Within SevenNet-l3i5 (machine-learned potential), YRu3GaBi in P-6m2 (remark: without LO-TO splitting) is found to have a top optical phonon of 234 cm-1. Within GFN1-xTB (tight binding), wurtzite GaN in P63mc ([1-100], [0001] shear strain component = +1.5%) (remark: without LO-TO splitting) is found to have a top optical phonon of 461 cm-1. As measured, unstrained GaN (P63mc) has a highest zone-centre phonon of 692 cm⁻¹ (300 K, inelastic x-ray scattering). Within Stillinger-Weber (force field), ordered Cd0.5Zn0.5Se0.5Te0.5 in R3m (remark: without LO-TO splitting) is found to have a top optical phonon of 301 cm-1. Cd6SnSe7 in I4/mmm was studied in PET-OMat-S (machine-learned potential) (remark: without LO-TO splitting), where its top optical phonon equals 146 cm-1. Within LDA, CsCl-type CsBr in Pm-3m (in the CsCl lattice) (remark: without LO-TO splitting) is found to have a top optical phonon of 118 cm-1. Experiment gives unstrained CsBr (Pm-3m) a highest zone-centre phonon of 76.39 cm⁻¹ (measured phonon dispersion). Within MACE-MPA-0 (machine-learned potential), TiTa3Co8 in P-4m2 (remark: without LO-TO splitting) is found to have a top optical phonon of 349 cm-1. Within SevenNet-0 (machine-learned potential), LiScF4 in R-3m (in the LiGaF4 lattice) (remark: without LO-TO splitting) is found to have a top optical phonon of 535 cm-1. Within PET-OMat-S (machine-learned potential), cubic NbC (-2.4% (001) biaxial strain) (remark: without LO-TO splitting) is found to have a top optical phonon of 564 cm-1. When unstrained NbC (Fm-3m) is measured, the zone-centre TO phonon is 17 THz (zone-centre optical mode, TO and LO not distinguished). Within MACE-MPA-0 (machine-learned potential), hcp Ru (remark: without LO-TO splitting) is found to have a top optical phonon of 201 cm-1. Pb2HfZrO6 in I4/m was studied in MACE-MPA-0 (machine-learned potential) (remark: without LO-TO splitting), where its top optical phonon equals 754 cm-1. hexagonal NiTe (-0.5% (0001) biaxial strain) was studied in MACE-MPA-0 (machine-learned potential) (remark: without LO-TO splitting), where its top optical phonon equals 193 cm-1. anatase-type SnO2 in I41/amd (+1.2% biaxial strain in the (001) plane) was studied in revPBE+D3(BJ) (remark: without LO-TO splitting), where its top optical phonon equals 685 cm-1. As measured, unstrained SnO2 (rutile, P42/mnm) has a highest zone-centre phonon of 776 cm⁻¹ (single crystal, B2g, Raman).